Computed values

[MACE-MPA-0 (machine-learned potential)] trigonal BaOsCoO6 (barium osmium cobalt oxide) (P312, #149): average volume per atom = 14.7 Å^3/atom
[MACE-MPA-0 (machine-learned potential)] triclinic V3Mo3Al intermetallic (P-1, #2): average volume per atom = 14.6 Å^3/atom
[SG4] tetragonal Mg5Zr4 intermetallic (I4/mmm, #139): average volume per atom = 22.3 Å^3/atom
[AM05] orthorhombic PbSbO2I (Cmcm, #63): average volume per atom = 21.8 Å^3/atom
[DFT-PBEsol] orthorhombic gold(III) oxide (Au2O3) (Fdd2, #43): average volume per atom = 13.1 Å^3/atom; vs measured: volume = 12.95 Å³/atom (diffraction)
[DFT-PBEsol] monoclinic Mg2PtAg3 intermetallic (P2/m, #10): average volume per atom = 16.7 Å^3/atom
[DFT-HSE06] tetragonal beryllium hydride (BeH2) (I-42d, #122): average volume per atom = 8.1 Å^3/atom; vs measured: BeH2 (Ibam): volume = 8.09 Å³/atom (diffraction)
[MACE-MPA-0 (machine-learned potential)] orthorhombic NiAlO4 (nickel aluminum oxide) (Pmmm, #47): average volume per atom = 9.2 Å^3/atom
[DFT-PBEsol] monoclinic Na2CuF4 (sodium copper fluoride) (P2_1/c, #14): average volume per atom = 12.3 Å^3/atom; vs measured: volume = 12.26 Å³/atom (diffraction)
[PET-OMAD-S (machine-learned potential)] orthorhombic TaNb3Ga2 intermetallic (Amm2, #38): average volume per atom = 16.8 Å^3/atom
[DFT-r2SCAN] tetragonal Al2SnSe (aluminum tin selenide) (I-42d, #122): average volume per atom = 26.8 Å^3/atom
[DFT-PBEsol] tetragonal europium hydride bromide (EuHBr) (P4/nmm, #129): average volume per atom = 19.4 Å^3/atom
[DFT-PBEsol] orthorhombic MnFe5PtNi intermetallic (Amm2, #38): average volume per atom = 11.9 Å^3/atom
[DFT-PBEsol] Ba2AgAuAs2 (P-6m2): average volume per atom = 26.6 Å^3/atom
[DFT-r2SCAN] orthorhombic Hf2Au8Zn intermetallic (Immm, #71): average volume per atom = 18.0 Å^3/atom
[DFT-HSE06] monoclinic Al5P2As2Sb (Cm, #8): average volume per atom = 23.0 Å^3/atom